DFT results

Calculations on ScMn4P2 (scandium manganese phosphide) (space group P4_2/mnm, no. 136) with r2SCAN yield a surface energy of the lowest termination of the easiest face of 1.18 J/m² and a work function of the lowest termination of the easiest face of 4.00 eV.

Calculations on double perovskite Ba2ScTaO6 (space group Fm-3m) with HSE06 yield a calculated least direct gap of 4.70 eV. When it is measured, the band gap is 4.66 eV (powder, diffuse reflectance).

Calculations on a neutral Te vacancy in BiSc6Te5 (space group C2/m) with r2SCAN+rVV10 yield a change of the net moment by a vacancy of 0.00 μB.

With r2SCAN+U+rVV10, without spin-orbit coupling, averaged at 300 K, over all directions, we obtain for Ba16HgMn7I48 (barium mercury manganese iodide) (space group P-1, no. 2) a mean hole mass of 8.76 mₑ.

With HSE06, we obtain for Na6Sr18InRu5O36 (space group P-3) a calculated band gap of 0.0 eV.

With r2SCAN+rVV10, we obtain for lanarkite-type dilead molybdate a depth of the self-trapped electron's level of 1.42 eV, an electron self-trapping energy of 0.48 eV and a depth of the level of an electron self-trapped on Mo of 1.42 eV.

With r2SCAN, we obtain for Pt3Bi2Se2 (platinum bismuth selenide) (space group C2/m, no. 12) an energy of formation of -0.3 eV/atom.

Calculations on Ca2ZnS3 (space group Cc) with r2SCAN+rVV10 yield a density of 3.12 g/cm³, an energy above competing phases of 128 meV/atom and a cohesive energy of 4.40 eV/atom.

Calculations on AlMoO4 (aluminum molybdenum oxide) (space group Cmmm, no. 65) with r2SCAN+U yield a volume of 10 Å³/atom.

With r2SCAN+rVV10, we obtain for a (10-17) slab of CaGdO2 (calcium gadolinium oxide) (space group R-3m, no. 166) a surface energy of 1.0 J/m2.

With r2SCAN+rVV10, we obtain for LiNbO3-type ZnPbO3 (space group R3c, no. 161) a shear modulus of 59 GPa and a Young's modulus of 157 GPa.

With r2SCAN, harmonic, we obtain for BaZn2O3 (space group Cmc21) a lowest optical phonon at Γ (negative if imaginary) by r2SCAN of 63 cm⁻¹, a highest phonon at Γ without the LO shift by r2SCAN of 580 cm⁻¹, a lowest phonon among the waves that double the cell (negative if imaginary) by r2SCAN of -16 cm⁻¹, a most imaginary phonon (negative, or 0 if there is none) by r2SCAN of -16 cm⁻¹ and a top of the phonon spectrum by r2SCAN of 588 cm⁻¹.

With r2SCAN, we obtain for Nd2TcN3 (neodymium technetium nitride) (space group Immm, no. 71) (remark: 4f moments left out) a largest atomic moment of 0.60 μB, a magnetisation of 0.00 T, a size of the spin polarisation at Fermi level of 0.00 % and a lead of parallel spins over the best other order of -50 meV per magnetic atom.

With r2SCAN, we obtain for a (22-1) slab of Cu2GaTe3 (copper gallium telluride) (space group Cc, no. 9) a surface energy of 0.4 J/m2.

With r2SCAN+rVV10, we obtain for Ca2Ir2O7 (space group Fd-3m) a volume of 12 Å³/atom.

Calculations on Mo6Th2SrK2O24 (space group P-1, no. 2) with HSE06 yield a calculated band gap of 4.2 eV.

With r2SCAN, we obtain for Rb3AuSn4 intermetallic (space group Pmmn, no. 59) an energy of formation of -0.4 eV/atom.

With r2SCAN+rVV10, we obtain for NaCaMnH6 (sodium calcium manganese hydride) (space group F-43m, no. 216) a volume of 10 Å³/atom.

With r2SCAN+rVV10, we obtain for a (331) slab of Co2NbGa intermetallic (space group Fm-3m, no. 225) a surface energy of 3.0 J/m2.

With r2SCAN, we obtain for a (510) slab of Sc5O2 (scandium oxide) (space group C2/c, no. 15) an adsorption energy of whole CH4 in r2SCAN of -0.16 eV.

With r2SCAN, we obtain for Ruddlesden–Popper Zr2Sr3O7 (space group Cmc2_1, no. 36) a bulk modulus of 138 GPa.

With PBEsol, we obtain for ScTi2Sn intermetallic (space group Cmcm, no. 63) a bulk modulus of 95 GPa.

Calculations on NaLa20Ag3S32 (space group I-4) with r2SCANh yield an energy of formation of -2.3 eV/atom.

Calculations on a (0001) slab of K6PtSb2 (potassium platinum antimonide) (space group R-3m, no. 166) with r2SCAN (remark: on (0001), C next to K, H to Sb) yield an energy of CH4's fragments side by side in r2SCAN of 0.90 eV.